PBEsol gives substitutional Pt on the Ni site (Pt_Ni) in B20 nickel monosilicide (sublattice concentration 1/16) a N(E) within ~0.4 eV of EF of 0.369 states/eV per atom. PBE gives the B2 rhodium aluminide(110) surface (thickness t = 12.7 Å) an electron work function of 4.89 eV. revPBE predicts that the TiZrPbSrO₆(100) surface [I4̄, no. 82] (thickness t = 5.7 Å) has an ionization energy of 4.59 eV. PBEsol predicts that As substituting for S (site 3 of 3) in Zn4S3Se [P3m1] (8.33% As) has an a-axis lattice constant of 3.829 angstrom, a cell length c of 12.67 angstrom, a doped-site bond distance d_avg, averaged over the 4 nearest neighbours of 2.377 angstrom and a relative change in volume per atom of 0.797 %. PBEsol predicts that the WTaSi₄(100) surface [C2/m, no. 12] (thickness t = 8.0 Å) has a N(E) within ~0.2 eV of EF of 0.546 states/eV per atom. PBEsol gives TiVZrHfO₈ [Pm, no. 6] a D_calc of 3.777 g/cc, an average distance from each atom to its closest neighbor of 1.865 angstrom, an a-axis lattice constant of 6.167 angstrom, a lattice parameter b of 3.833 angstrom, a cell length c of 9.240 angstrom and a lattice angle β of the conventional cell of 92.10 degrees. PBEsol predicts that SnCdSrH₂ [P3m1, no. 156] has a cell volume per atom of 18.4 A^3/atom. HSE06@PBE predicts that PdCs₂F₆ [Fm3̄m, no. 225] has a computed bandgap energy of 4.45 eV. LDA gives a neutral vacancy on the Mg sublattice (V_Mg) (next to 6 Mg and 6 Sn) in dimagnesium stannide [P6̄2m, no. 189] (36-atom supercell) a N(E) within ~0.4 eV of EF of 0.440 states/eV per atom. PBEsol predicts that substitutional As on the Ge site (As_Ge) (site 4 of 7) in ordered Sn₀.₁Ge₀.₇Si₀.₂ [Cm, no. 8] (sublattice concentration 1/21) has a ΔE_sub of 0.56 eV. PET-MAD-S 1.6 (machine-learned potential) predicts that AlAuPt₁₀AsP [Pmm2, no. 25] has an arithmetic mean of the Voigt and Reuss shear moduli of 60.57 GPa, a modulus of elasticity (Hill average) of 164.6 GPa, a max. Γ phonon freq. (computed cell) of 307.9 1/cm and an energy relative to the composition-weighted average of Pt₁₀AuAlP₂ and Pt₁₀AuAlAs₂ in their Pmmm forms of 3.250 meV per atom. HSE06@PBE predicts that parascandolaite (potassium magnesium trifluoride) has a computed largest energy gap near the Fermi level of 9.501 eV and a computed HOMO-LUMO energy gap ΔEHL of 9.501 eV. PBEsol gives the 2H-CuScO₂(112̄0) surface (thickness t = 8.0 Å) a specific surface energy of 1.13 J/m^2. r²SCAN gives a sheet of Sb4Se3Te3 [Cm] (1 layer) (remark: doubtful) an electron affinity χ of 4.48 eV. PBE predicts that TaScSrBaO₆ [F4̄3m, no. 216] has a me* of 0.58 m0. LAK gives a neutral vacancy on the W sublattice (V_W) in WTaS₄ [P3̄m1, no. 164] (36-atom supercell) a N(E) within ~0.4 eV of EF of 0.328 states/eV per atom. PBEsol gives Hg2AsI [R3m] a cell volume per atom of 33.4 A^3/atom. PBE predicts that Zr₂SiGeO₈ [Pmmm, no. 47] has a me* of 0.38 m0. PBE gives the Zn₃O₂S(100) surface [Imm2, no. 44] (thickness t = 7.0 Å) an electron affinity χ of 4.28 eV. r²SCAN predicts that the (001) surface of rock-salt RbCl [Fm-3m] (10.0 Å film) has a computed bandgap energy of 5.48 eV. In the lab, bulk RbCl (rocksalt, Fm-3m) shows a band gap of 8.2 eV (80 K, direct, Γ15(3/2)-Γ1 interband threshold, optical absorption). rVV10 gives substitutional Bi on the W site (Bi_W) (next to 6 Te) in WSeTe [P6̄m2, no. 187] (doped at 1 in 8, biaxially strained by -0.5% in the (0001) plane) (remark: doubtful: it includes the strain energy of another functional's geometry) a ΔE_sub of 1.90 eV. PBE gives Nb₂Hf₄C₃N₃ [Pm, no. 6] a cell volume per atom of 11.8 A^3/atom. HSE06 gives the (001) surface plane of galena (lead sulphide) (thickness t = 14.8 Å) a computed minimum direct energy gap of 1.239 eV. When bulk PbS (rocksalt, Fm-3m) is measured, the smallest direct gap is 0.41 eV (300 K). PET-OMat-S (machine-learned potential) gives CuCoSi₂ [Pmn2₁, no. 31] (remark: doubtful: it relaxed to a cell whose proportions differ from the given one's by over 8%) a lowest zone-center optical phonon frequency (negative if imaginary) of 132.1 1/cm. SevenNet-l3i5+D3(BJ) (machine-learned potential) gives ordered InTe₀.₅Se₀.₅ [P6₃mc, no. 186] an E_f of -0.37 eV/atom. LDA predicts that the (100) surface of W3Mo2 [C2/m] (6.4 Å film) has an average distance from each atom to its closest neighbor of 2.585 angstrom, a separation of the film's two opposite outermost atomic planes of 4.814 angstrom and a minimum interatomic distance of 2.559 angstrom. PBE predicts that NbPb₂AlO₆ [Pmm2, no. 25] has a cell volume per atom of 12.7 A^3/atom. r²SCAN predicts that cooperite (platinum monosulfide) has a cell volume per atom of 18.7 A^3/atom. As measured, it has a volume of 18.36 Å³/atom (diffraction). PBE gives the Cu₃Pt₂(101̄1) surface [R3̄m, no. 166] (thickness t = 6.9 Å) a N(E) within ~0.2 eV of EF of 0.836 states/eV per atom. PBEsol gives the rock-salt indium(III) nitride(001) surface [Fm3̄m, no. 225] (thickness t = 18.6 Å) an electron work function of 4.32 eV. PBE predicts that substitutional O on the N site (O_N) (site 2 of 4) in tin(IV) nitride [P31c, no. 159] (sublattice concentration 1/16) has a computed HOMO-LUMO energy gap ΔEHL of 0.000 eV. PBEsol predicts that the (110) surface of CoCuAl [F-43m] (9.7 Å film) has an electron work function of 4.62 eV.